Computed values

* α-tin in Fd$\bar{3}$m: rev-vdW-DF2 isotropic shear modulus 20.2 GPa, isotropic Young's modulus 51.3 GPa, isotropic Poisson's ratio 0.272, elastic constant C11 56.3 GPa, elastic constant C12 28.1 GPa, elastic constant C13 28.1 GPa [observed: C11 69 GPa (gray tin, 300 K), C12 29.3 GPa (inelastic neutron scattering); Sn (I41/amd): shear modulus 18 GPa; Sn (tetragonal (white tin), I41/amd): Young's modulus 53 GPa; Sn (tetragonal, I41/amd): Poisson's ratio 0.33 (298 K)]
* YbAgGe in P$\bar{6}$2m: vdW-DF3-opt2 isotropic shear modulus 34.5 GPa, isotropic Young's modulus 90.0 GPa, isotropic Poisson's ratio 0.306, elastic constant C11 112 GPa, elastic constant C12 50.2 GPa, elastic constant C13 66.3 GPa [observed: C11 61.8 GPa (hexagonal, single crystal, 4.2 K, zero field, ultrasonic phase comparison)]
* corundum (aluminum oxide): vdW-DF-cx isotropic shear modulus 154 GPa, isotropic Young's modulus 382 GPa, isotropic Poisson's ratio 0.236, elastic constant C11 467 GPa, elastic constant C12 154 GPa, elastic constant C13 116 GPa [observed: shear modulus 150 GPa (α, long fibre, about 10 um diameter), Young's modulus 370 GPa (sapphire, single crystal), Poisson's ratio 0.26 (hexagonal, ceramic), C11 497 GPa (sapphire, single crystal), C12 160 GPa (sapphire, 293 K), C13 114 GPa (sapphire, single crystal)]
* diaspore (aluminium oxyhydroxide): r2SCAN meta-GGA isotropic shear modulus 121 GPa, isotropic Young's modulus 289 GPa, isotropic Poisson's ratio 0.189, elastic constant C11 343 GPa, elastic constant C12 95.3 GPa, elastic constant C13 70.8 GPa [observed: shear modulus 117.2 GPa (by Brillouin spectroscopy, on a single crystal)]